Simulation summary

crystal & symmetry & system & method & theoretical band gap [eV] & experiment \\
\hline
Y2ScAlN4 & Cm & - & r²SCAN & 2.26 & - \\
Zn$_2$Cd$_2$Se$_2$STe & Pmm2 & - & WC & 0.65 & - \\
WSSe & R3m & sheet, 4 layers & optB86b-vdW & 0.00 & WSSe (R3m): optical gap 1.84 eV (film, 1 layer, photoluminescence band centre) \\
FePtNi$_2$ & P$\bar{6}$m2 & (11$\bar{2}$0) facet, 5.3 Å film & GGA-PBE & 0.00 & - \\
β-GaAlO$_3$ & - & (1 0 0) facet, 11.8 Å film & HSE06@PBE & 5.07 & GaAlO3 (alloy, R-3c): band gap 6.45 eV (film, XPS energy-loss onset) \\
Mo$_3$InSe$_3$ & P6$_3$/m & - & r²SCAN & 0.00 & band gap 0 eV (a metal, no gap) \\
eta-TiNi$_3$ & - & (0001) facet, 14.4 Å film & r²SCAN & 0.00 & - \\
orthorhombic OsB2 & Pmmn & - & r²SCAN+rVV10 & 0.00 & band gap 0 eV (orthorhombic, metallic, no gap) \\
hexagonal lithium iodide & - & (10$\bar{1}$0) facet, 11.9 Å film & PBE+D3(BJ) & 4.34 & LiI (P63mc): optical gap 6.12 eV (film, exciton spectrum) \\
ordered HfTe$_{1.5}$S$_{1.5}$ & Pm & 2D form, 2 layers & PBE+D3(BJ) & 0.00 & - \\
SnPtS$_2$Se$_2$ & - & 2D form & r²SCAN & 0.98 & - \\
w-boron nitride & - & (10$\bar{1}$0) facet, 4.4 Å film & GGA-PBE & 4.53 & bulk BN (phase not stated): band gap 6.4 eV (300 K, indirect) \\